First-principles data

formula  space group  method  remark  formation energy [eV/atom]  lab value
AgPd5  P4/mmm  HSE06  -  0.0  -
Ta4W3Nb2  P-3m1  optB88-vdW  doubtful: it includes the strain energy of another functional's geometry  -0.1  -
Sn2CdBeAs4  I-4  PBEsol  -  -0.1  -
Ge2Si3C3  Pm  MS-B86bl  -  0.3  -
Sc2Au4Cu2B  I4/mmm  LDA  doubtful: it includes the strain energy of another functional's geometry  -0.3  -
Cs2TaSBr5  I4mm  r2SCAN  -  -1.7  -
In2Cu3  P-3m1  r²SCAN+SOC  -  0.0  -
YAu4CuGa2  P4/mmm  PBEsol  -  -0.4  -
MoSn2S2Se4  P-3m1  rVV10  -  -0.3  -
MnBaK2Br6  P-3m1  LDA  doubtful: it includes the strain energy of another functional's geometry  -1.7  -
Ga3In3N4As2  P3m1  PBEsol  -  0.0  -
AuIn4SbAs4  Imm2  r2SCAN  -  -0.2  -
In5AgTe8  P-42m  PBEsol  -  -0.3  formation enthalpy = -0.3754 eV/atom (powder, 298 K, solid-state EMF at 420-489 K)
AlInSb2  Cmmm  PBEsol  -  0.1  -
Be4TeO3  P-43m  r2SCAN  -  -1.6  -
Zn2CdMg2Se5  I-4m2  PET-OMAD-S (machine-learned potential)  -  -0.9  -
In2Zn5S8  I-4m2  PET-OMAD-S (machine-learned potential)  -  -0.7  -
RhMo2C  P6_3/mmc  OFR2  doubtful: it includes the strain energy of another functional's geometry  -0.1  -
Zr2Ru  I4/mmm  optB88-vdW  doubtful: it includes the strain energy of another functional's geometry  -0.4  -
Ag4SiGeSe6  Cm  PET-OMat-S (machine-learned potential)  -  -0.2  -
CdSnO2  I-42d  PBEsol  -  -1.0  -
NaTbO2  I41/amd  PBEsol  -  -2.8  -
Cu4NiTa  F-43m  MS1  -  0.0  -
InHgSc2  Fm-3m  BEEF-vdW  -  -0.3  -
Sn3Y4Ge  Cm  PBEsol  -  -0.9  -
BaLaZn4  P6/mmm  BLYP  -  -0.4  -
SnPb5Te6  C2/m  PET-MAD-S 1.6 (machine-learned potential)  -  -0.5  -
Al3Ru2In  P4/mmm  r²SCAN+rVV10  -  -0.5  -
Cd3Zn2Sn  P4/mmm  r²SCAN+SOC  -  0.1  -
W10NbTa  P-1  rVV10  doubtful: it includes the strain energy of another functional's geometry  0.0  -
NbTaBaF6  P312  r2SCAN  -  -3.0  -
Al3P2Sb  P-4m2  PET-MAD-S 1.6+D3(BJ) (machine-learned potential)  -  -0.5  -